First-principles data

r2SCAN meta-GGA run on orthorhombic SnMn2Ti2 (Cmmm) finished: average manganese spin moment with its induced spin polarisation included = 2.04 μ_B
r²SCAN+rVV10 shifted to the HSE06 gap run on monoclinic In5KBr6 (C2/m) finished: refractive index at 589 nm in a direction 51° from the a axis = 2.60, n_b(589 nm) = 2.61, refractive index n for 589 nm light polarised at 31° to the c axis = 2.63
r²SCAN+rVV10 run on Ta3NbSe2 (P4mm) finished: product of resistivity and electron mean free path along the least favourable axis = 35.2 ×10⁻¹⁶ Ω m²
r2SCAN meta-GGA run on Ba3CaLa2Cu6O13 (Cm) finished: energy above the convex hull = 34 meV per atom, E_coh per atom = 5.11 eV per atom, density ρ = 6.15 g/cm3
r²SCAN+rVV10 run on monoclinic Ce2CaCs2S6 (C2/m) finished: E_form = -2.00 eV per atom
r2SCAN meta-GGA run on orthorhombic CoFe2Si (Pmmm) finished: unscreened plasma frequency = 4.56 eV, √⟨v_F²⟩ = 3.99 ×10⁵ m/s, λ × ρ_0 = 10.7 ×10⁻¹⁶ Ω m², ω_p,min = 4.44 eV, ω_p,max = 4.69 eV, product of resistivity and electron mean free path along the most favourable axis = 9.75 ×10⁻¹⁶ Ω m²
r2SCAN meta-GGA run on monoclinic GaMg2Ge (P21/m) finished: elastic constant C44 = 28.8 GPa, elastic constant C55 = 30.5 GPa, elastic constant C66 = 48.6 GPa, elastic constant C15 = -14.5 GPa, elastic constant C25 = -11.1 GPa, elastic constant C35 = 8.3 GPa
r2SCAN meta-GGA run on TiPd4Zn2Ga (P4/mmm) finished: absorption cross section per unit volume of a small sphere in water from 400 to 700 nm = 15 μm²/μm³, absorption cross section per unit volume of a small sphere in water from 700 to 1350 nm = 6.6 μm²/μm³
r²SCAN+U run on orthorhombic WSrNa2F8 (Pmmm) finished: effective mass of holes in the c direction = 4.0 m0, hole eff. mass (a direction) = 5.4 m0, hole effective mass along b = 8.5 m0
r2SCAN meta-GGA run on LiTaO3 (P-1) finished: cohesive energy including spin-orbit coupling = 6.40 eV per atom
r2SCAN meta-GGA run on tetragonal ZnPdCaSi2 (I-4m2) finished: real part of the dielectric function at 633 nm = 3.0, ε_2 at 633 nm = 10
r²SCAN shifted to the HSE06 gap run on CoGeTe (Pbca) finished: refractive index for 589 nm light polarised parallel to the a-axis = 4.76, n_b(589 nm) = 5.15, RI at 589 nm (along c) = 5.57
r2SCAN meta-GGA run on TmCoGe (Pnma) finished: K_0 = 103 GPa
r2SCAN meta-GGA run on tetragonal Sn2PdMgBa (P4/nmm) finished: E_form = -0.68 eV per atom
r2SCAN meta-GGA run on monoclinic Ti2MgO5 (C2/c) finished: E_form = -3.25 eV per atom; vs lab value: Ti2MgO5 (Cmcm): formation enthalpy = -2508 kJ/mol, or -3.249 eV/atom (powder, 298 K, quoted from thermochemical tables)
r²SCAN+rVV10 run on C8H3BrS3 (P21/c) finished: energy above the convex hull = 263 meV per atom, E_coh per atom = 5.11 eV per atom, density ρ = 2.13 g/cm3